Calculated properties

According to DFT-PBEsol, LiNbCoAl in P4/nmm has a volume of 13.3 Å³/atom.

According to PET-OMat-S (machine-learned potential), FeCo3Ni4 in Immm has a volume of 10.9 Å³/atom.

In experiments on unstrained ZnSe (F-43m), the volume is 22.76 Å³/atom (diffraction). According to DFT-PBEsol, ZnSe (zinc monoselenide) in P6_3mc, No. 186 (-0.8% [11-20] uniaxial strain) has a volume of 22.3 Å³/atom.

According to PET-MAD-S 1.6 (machine-learned potential), Sc6PAs5 in C2/m, No. 12 has a lowest optical phonon at the zone centre (negative if imaginary) of 118.5 cm⁻¹.

At the HSEsol level, Ba4IrS6 in R-3c, No. 167 shows a calculated band gap of 0.00 eV.

At the PET-OMat-S (machine-learned potential) level, CuInSeS in C2, No. 5 (P1 ordering, 50% unlike pairs) shows a volume of 23.6 Å³/atom.

At the hybrid DFT (HSE06) level, MnRh2S4 in Fd-3m, No. 227 shows a net moment of 0.00 μB/atom.

According to hybrid DFT (HSE06), Ba2Mg2Sb3 in C2/m, No. 12 (+0.5% [001] uniaxial strain) has a longest distance from Mg to its first shell of neighbours of 3.021 Å and a mean transverse strain of -0.108 %.

According to DFT (LDA), KHgS in C2/m, No. 12 has a calculated band gap of 0.90 eV.

According to DFT (r2SCAN), WMo2NbO8 in P2/m, No. 10 has a density of states within about 0.4 eV of the Fermi level of 0.429 states/eV per atom.

According to MS0, Ba6MgPbO2 in Fm-3m, No. 225 has a density of states within about 0.2 eV of the Fermi level of 0.892 states/eV per atom.

According to SG4, Sr2CoGe in R3m (-1% uniaxial strain along [0001]) has a volume of 29.7 Å³/atom.

At the LDA (VWN) level, GdBi2O4Cl in P4/mmm, No. 123 shows a largest spin moment on one atom of 6.899 μB.

Experiment gives MoS2 (P63/mmc) a formation enthalpy of -275.4 kJ/mol (298 K). At the RPA@r²SCAN level, MoS2 (moly disulfide) in C2/m, No. 12 shows an energy of formation of -0.84 eV/atom.

According to DFT-PBEsol, ordered CdS0.25Te0.75 in R3m, No. 160 has a calculated smallest direct gap of 0.202 eV.

At the DFT (LDA) level, TiSSe in C2, No. 5 (C2 configuration) (remark: doubtful: it includes the strain energy of another functional's geometry) shows an energy relative to the I212121 order of 0.070 meV/atom.

According to DFT (r2SCAN), PdPt3Si4 in P-1 (-3% uniaxial strain along [100]) has a longest distance from Pt to its first shell of neighbours of 2.967 Å and a mean transverse strain of 1.011 %.

At the r²SCAN+rVV10 level, SnSbAs2 in R3m, No. 160 shows a volume of 25.5 Å³/atom.

According to DFT (r2SCAN), HfZr2PdNi3Sb4 in Pm, No. 6 (biaxially strained by +0.8% in the (001) plane) has a longest distance from Hf to its first shell of neighbours of 3.294 Å and a strain normal to the (001) plane of -0.675 %.

At the r²SCAN-L level, SrFeRhAs2 in F222, No. 22 (F222 configuration) shows a density of states within about 0.4 eV of the Fermi level of 0.500 states/eV per atom.

In the lab, SrIn2O4 (Pnma) shows a volume of 13.10 Å³/atom (diffraction). According to hybrid DFT (HSE06), SrIn2O4 (strontium indium oxide) in Ama2, No. 40 has a volume of 17.8 Å³/atom.

According to TPSSh, NaSrSb in P6_3/mmc, No. 194 (+1% [1-100] uniaxial strain) has a calculated band gap of 0.33 eV.

At the PET-OMat-S (machine-learned potential) level, YAuSi in P6_3/mmc, No. 194 shows a shear modulus (Hill average) of 46.44 GPa, a Young's modulus (Hill average) of 119.5 GPa, an elastic constant C11 of 195.2 GPa, an elastic constant C12 of 82.93 GPa, an elastic constant C13 of 64.06 GPa and an elastic constant C33 of 94.07 GPa.

At the MACE-MPA-0 (machine-learned potential) level, Mo4CoGaS8 in F-43m, No. 216 shows a volume of 17.1 Å³/atom.

At the MACE-MPA-0 (machine-learned potential) level, Pd2GaS3 in Cm shows a bulk modulus of 66 GPa.

At the DFT-PBEsol level, Lu3Co2Zn in P4/mmm, No. 123 shows a density of 11.05 g/cm³, a mean distance to the nearest neighbour of 2.803 Å, a lattice constant a of 3.243 Å, a lattice constant c of 10.12 Å and a mean distance from the Lu site to its first shell of neighbours of 2.999 Å.

At the PBEsol+DMFT level, NbMoRuCo in F-43m, No. 216 (-2.4% [111] uniaxial strain) shows a largest lasting moment of a d shell in the paramagnet of 0.642 μB, a largest instantaneous moment of a d shell of 1.770 μB and a mass enhancement of the quasiparticles of 1.540.

At the r²SCAN+D3(BJ) level, LiCdBr3 in C2/m shows a mean electron mass of 0.39 m_e.

According to GFN1-xTB (tight binding), W3S5Se in P3m1 (remark: doubtful: it relaxed to a cell whose proportions differ from the given one's by over 8%) has a mean electron mass of 0.60 m_e.

As measured, unstrained Cu2ZnGeSe4 (I-4) has a band gap of 1.38 eV (powder, diffuse reflectance). At the r²SCANh level, wurtzite-stannite CZGeSe (biaxially strained by +1.6% in the (100) plane) shows a calculated band gap of 0.75 eV.

According to AM05, Nb2C (niobium hemicarbide) in P-3m1, No. 164 has a volume of 13.9 Å³/atom.

According to vdW-DF-C09, TaCo in Immm, No. 71 (remark: doubtful: it includes the strain energy of another functional's geometry) has an energy of formation of -0.20 eV/atom.